Simulation summary

## Ge2O3 in R-3
rev-vdW-DF2 results
crystal density: 4.66 g/cm3
energy above the lowest-energy combination of other phases: 30 meV atom⁻¹

## Ca3Sb5AsO18 in P321
DFT-r2SCAN results
m*_DOS,e: 0.38 m₀
minimum directional electron effective mass: 0.39 m₀
largest principal value of the conduction-band effective mass tensor: 0.39 m₀
energy of the next band above the CBM at the same k-point, relative to the CBM: 2.43 eV
hole DOS mass: 18.17 m₀
mh* along the lightest direction: 5.28 m₀

## GeTeS in I212121
r²SCAN+rVV10 results
net magnetic moment μ: 0.00 μ_B/atom

## rock-salt AgO
DFT-r2SCAN results
rms Fermi velocity: 5.75 10⁵ m/s

## half-Heusler MgCuSn, compare: mixture
PBEsol against the same mixture results
PBEsol decomposition energy ΔE_decomp (compound minus competing-phase mixture): -42 meV atom⁻¹

## Li2AlGe3 in P-4m2
DFT-r2SCAN results
crystal density: 3.87 g/cm3
energy above the lowest-energy combination of other phases: 132 meV atom⁻¹
E_coh per atom: 3.21 eV atom⁻¹
total density of states (TDOS) at EF: 0.35 per eV per atom

## TiTcAl6 in Cmmm
DFT-r2SCAN results
crystal density: 4.29 g/cm3
E_coh per atom: 4.48 eV atom⁻¹
total density of states (TDOS) at EF: 0.317 per eV per atom

## LaWN3 in Pna21
DFT-HSE06 results
computed band gap Eg: 1.44 eV
measured: LaWN3 (R3c): band gap 1.2 eV (powder)

## AcGaO in Cmcm
DFT-r2SCAN results
net magnetic moment μ: 0.00 μ_B/atom

## BiZnSeBr3 in P3m1
r²SCAN+rVV10 results
V/N: 28.3 Å3/atom

## Ca3Rh2H9 in P-3m1
DFT-PBEsol results
V/N: 9.9 Å3/atom

## W2TcAsSe5 in Cm
the Wannier-Mott model (on r²SCAN's masses and permittivity) results
exciton Bohr radius (Wannier-Mott model): 9.6 Å
exciton binding energy in the hydrogenic Wannier model: 0.057 eV

## Ni5InP in P4/mmm
DFT-r2SCAN results
r2SCAN resistivity of a square wire of width 8 nm at room temperature: 31.1 μΩ·cm

## Sc2Sn7 in I-4m2
DFT-r2SCAN results
energy above the lowest-energy combination of other phases: 50 meV atom⁻¹
total density of states (TDOS) at EF: 0.45 per eV per atom

## Dion–Jacobson RbBiNb2O7
DFT-HSE06 results
computed direct band gap: 4.15 eV
computed Eg (with SOC): 3.96 eV
crystal density: 5.88 g/cm3
energy above the lowest-energy combination of other phases: 4 meV atom⁻¹

## TiP2S6 in Fdd2
DFT-r2SCAN results
crystal density: 2.12 g/cm3
energy above the lowest-energy combination of other phases: -49 meV atom⁻¹
E_coh per atom: 3.94 eV atom⁻¹